First-principles data

| Formula | Space group | System | Method | Result | observed |
|---|---|---|---|---|---|
| SnSSe | P2₁/m, #11 | nanosheet, 3 layers | HSE06@PBE | theoretical E_g 1.40 eV | SnSSe (alloy, P-3m1): band gap 1.59 eV (nanostructure, diffuse reflectance) |
| Cu₇Ir | P4/mmm, #123 | neutral missing Cu atom (site 1 of 4), 32-atom cell | DFT (PBEsol) | average outward displacement of the defect's nearest neighbors -0.027 Å; largest host-atom relaxation distance 0.062 Å | - |